compound, space group, case, method, result, expt.
NiAs-type CrTe, P63/mmc, +2.25% shear strain between [11-20] and [0001], DFT (r2SCAN), net magnetic moment μ 2.00 μ_B/atom, unstrained CrTe (P63/mmc): saturation moment per atom = 1.2 μB (extrapolated to 0 K)
KLaTiNbO6, F-43m, -, PET-OMAD-S (machine-learned potential), atomic volume 12.4 Å³/atom, -
InPS4, I-4, +3% uniaxial strain along [001], PET-OMAD-S (machine-learned potential), atomic volume 24.0 Å³/atom, unstrained InPS4 (I-4): volume = 23.87 Å³/atom (diffraction)
SeTeZn2, Pmc21, Pm order with 67% unlike pairs, DFT (LDA), atomic volume 24.5 Å³/atom, -
CrF2, P21/c, +2.25% uniaxial strain along [100], DFT (r2SCAN), atomic volume 13.0 Å³/atom, unstrained CrF2 (P21/c): volume = 12.96 Å³/atom (diffraction)
ZrGeO4, P-4m2, -, rSCAN, calculated lowest direct band-gap energy E_dir 1.380 eV, -
NiS4V2, C2/m, -, revPBE, N(E) within ~0.2 eV of E_F 0.838 states/eV per atom, -
Li2O6SbTa, R3, -, DFT (PBEsol), shear modulus (VRH average) 99.60 GPa; E_VRH 239.8 GPa; elastic stiffness c11 247.4 GPa; elastic stiffness c12 47.48 GPa; elastic stiffness c13 91.54 GPa, -
TiPtSi2, Pmmm, -2.4% uniaxial strain along [010], DFT (PBE), N(E) within ~0.4 eV of E_F 0.549 states/eV per atom, -
SrCaZrTiO6, P-421m, -, rigid-ion Morse (force field), atomic volume 12.7 Å³/atom, -
Co2HfSi2V, Pmc21, -, SevenNet-0 (machine-learned potential), bulk modulus B 208 GPa, -
AlB2, P6/mmm, -, DFT (PBE), N(E) within ~0.2 eV of E_F 0.124 states/eV per atom; isotropically averaged Drude plasma energy 9.052 eV; unscreened plasma energy in the basal plane 8.382 eV; unscreened plasma frequency along c 10.26 eV; direction-averaged resistivity scaling figure of merit (ρ_0λ) 8.973 10⁻¹⁶ Ω m²; basal-plane ρλ 10.74 10⁻¹⁶ Ω m², -
AsGa2N3, R3, -, AM05, N(E) within ~0.4 eV of E_F 0.149 states/eV per atom, -
sinoite (N2OSi2), -, "+2.4% biaxial strain in the (010) plane, other dimensions held", PET-OMAD-S (machine-learned potential), total energy per atom referenced to zero strain 15.14 meV atom⁻¹; avg. in-plane stress (+ = tension) 8.422 GPa, -
HLiO, P4/nmm, "+2% biaxial strain in the (001) plane, other dimensions held", GW (G₀W₀@PBE), calculated band gap 7.35 eV, -
CN2Nb2Ta, Immm, -, DFT (PBEsol), longest C bond length in the first coordination shell 2.199 angstrom, -